Compound; Space group; System; experiment; Functional; V/N [Å³ per atom]
trigonal Cd2SeTe; P3m1, No. 156; -; -; rMS-RPBEl; 32.7
tetragonal Y2CoPtB; P4/mmm, No. 123; -; -; r2SCAN; 18.4
HfZrNbN2; R3m; -; -; HSE06; 13.4
orthorhombic BaAu2GeTe4; I222, No. 23; -; -; HSE06; 34.3
cubic Mg3ZnSi2; Pn-3m, No. 224; -; -; r2SCAN; 20.1
tetragonal InAlSb2; P-4m2, No. 115; -; -; LDA; 30.9
orthorhombic ScGe; Cmcm, No. 63; -; -; r2SCAN; 19.1
rhombohedral NaBiSeTe; R3m, No. 160; -; -; PET-MAD-S 1.6 (machine-learned potential); 30.0
monoclinic PdSeO3; P21/m, No. 11; ε_biax = -2.4% in the (001) plane; unstrained PdSeO3 (P21/m): volume 15.14 Å³/atom (193 K, diffraction); r2SCAN+rVV10; 14.7
orthorhombic YNiAl2; Cmcm, No. 63; -; -; HISS; 17.6
trigonal BaMgZn2Al2; P-3m1, No. 164; -; -; GAM; 22.8
CrIr2; Fmmm; -; -; LDA; 13.0
orthorhombic Ta3Ga; Pmmn, No. 59; -; -; PET-OMAD-S (machine-learned potential); 17.0
tetragonal Ca2HgNP; P4/mmm, No. 123; -; -; PBEsol; 19.4
trigonal NaLiZnS2; P3m1, No. 156; -; -; PBEsol; 17.9
9R-BaSiO3; -; ε_biax = +2.4% in the (11-20) plane; -; PBEsol; 12.1
AlAsO4; P3121; +1.5% biaxial strain in the (0001) plane; unstrained AlAsO4 (P3121): volume 13.61 Å³/atom (173 K, diffraction); HSE06; 14.6
trigonal Ce2O2Se; P-3m1, No. 164; -; -; HSE06; 19.9
cubic TiNbVW; F-43m, No. 216; -; -; r2SCAN; 15.9
rhombohedral BaPd2Ga; R-3m, No. 166; -; -; r2SCAN+rVV10; 23.2
KOsF6; R-3; -; volume 15.14 Å³/atom (diffraction); r2SCAN; 14.6
cubic perovskite SrFeO3; -; -; -; TPSS; 11.2
Ta2W2Mo; C2/m; -; -; r2SCAN+SOC; 16.6
tetragonal GeS2; I-42d, No. 122; ε_biax = +1.2% in the (110) plane; unstrained GeS2 (I-42d): volume 22.88 Å³/atom (diffraction); r2SCAN; 24.5